Calculated properties

We ran DFT-HSE06 on Sr₂ZnTeO₆ [Fm-3m] and found that its volume per atom is 12.6 A^3/atom.
When NaCa₂YO₄ [Pmmm] is calculated with r²SCAN+rVV10, the volume per atom is 13.6 A^3/atom.
When LiMgTcSi [P4/nmm] is calculated with DFT-r2SCAN, the volume per atom is 14.3 A^3/atom.
When IrCuBe₂ [Fm-3m] is calculated with DFT-r2SCAN, the volume per atom is 10.2 A^3/atom.
We ran DFT-r2SCAN on Na₃Mg₃CuPb₂ [P-62m] and found that its volume per atom is 24.2 A^3/atom.
We ran r²SCAN+rVV10 on K₅CuSb₂ [P6₃/mmc] and found that its volume per atom is 37.9 A^3/atom.
We ran DFT-r2SCAN on Na5(HPO4)(PO4) [Pm] and found that its volume per atom is 12.8 A^3/atom.
We ran DFT-r2SCAN on CsCo₂TaSe₆ [Cm] (spin polarization neglected) and found that its volume per atom is 27.8 A^3/atom.
We ran r²SCAN+rVV10 on Rb₃TlCl₄ [Im-3m] and found that its volume per atom is 28.7 A^3/atom.
When Li2PdGa2 [I41/amd] is calculated with DFT-PBE, the volume per atom is 16.9 A^3/atom.
When GaTeI [Pna2₁] is calculated with rev-vdW-DF2, the volume per atom is 36.2 A^3/atom.
When SrCN2 (R-3m) is measured, the volume is 17.12 Å³/atom (293 K, diffraction). We ran DFT-r2SCAN on beta-SrCN₂ and found that its volume per atom is 17.2 A^3/atom.
When CsPb2Cl5 (I4/mcm) is measured, the volume is 30.19 Å³/atom (223 K, diffraction). We ran r²SCAN+rVV10 on tetragonal CsPb₂Cl₅ and found that its volume per atom is 29.6 A^3/atom.
When HgH₂PO₄ [P-1] is calculated with HSE06+D3, the volume per atom is 12.8 A^3/atom.
When BaAl2TeI6 [P-1] is calculated with r²SCAN+rVV10, the volume per atom is 40.9 A^3/atom.
We ran r²SCAN+rVV10 on Na₃PO₄ [Cmcm] and found that its volume per atom is 13.8 A^3/atom.
When Mg4Pt5ZnGe5 [Pnma] is calculated with DFT-r2SCAN, the volume per atom is 16.9 A^3/atom.
We ran optB86b-vdW on Pb₂HgBr₆ [P-31m] and found that its volume per atom is 33.7 A^3/atom.
When CuAg3Al8 [P4/mmm] is calculated with r²SCAN+rVV10, the volume per atom is 15.6 A^3/atom.
We ran r²SCAN+rVV10 on Tl₂PO₃ [Pbca] and found that its volume per atom is 17.9 A^3/atom.
When BaInPF [R-3m] is calculated with DFT-r2SCAN, the volume per atom is 25.1 A^3/atom.
When Ac₂CoFeO₆ [Fm-3m] is calculated with r²SCAN+U, the volume per atom is 12.0 A^3/atom.
When Ga₂GeO₅ [C2/c] is calculated with DFT-r2SCAN, the volume per atom is 9.7 A^3/atom.
Experiment gives NaCrS2 (R-3m) a volume of 17.77 Å³/atom (300 K, diffraction). We ran DFT-r2SCAN on O3-type NaCrS₂ and found that its volume per atom is 17.9 A^3/atom.
As measured, NaBr (Fm-3m) has a volume of 26.64 Å³/atom (diffraction). We ran DFT-r2SCAN on NaBr [P6₃/mmc] and found that its volume per atom is 32.1 A^3/atom.
When Tb₂AgZn [P4/mmm] is calculated with DFT-r2SCAN, the volume per atom is 23.1 A^3/atom.
In experiments on GeTe (Fm-3m), the volume is 27.27 Å³/atom (diffraction). When GeTe [P6₃mc] is calculated with HSE06+D3, the volume per atom is 34.5 A^3/atom.
As measured, MgAg3 (Pm-3m) has a volume of 17.34 Å³/atom (diffraction). When MgAg₃ [Imma] is calculated with DFT-r2SCAN, the volume per atom is 17.6 A^3/atom.
When BaRhSb₂ [Cmcm] is calculated with r²SCAN+rVV10, the volume per atom is 27.0 A^3/atom.
We ran r²SCAN+rVV10 on BaSnH [Cmcm] and found that its volume per atom is 26.8 A^3/atom.
In experiments on HgAs2O6 (P-31m), the volume is 11.28 Å³/atom (293 K, diffraction). We ran HSE06+D3 on HgAs₂O₆ [P-31m] and found that its volume per atom is 11.2 A^3/atom.
When Li₂Tl₂SiSe₄ [Ibam] is calculated with r²SCAN+rVV10, the volume per atom is 24.9 A^3/atom.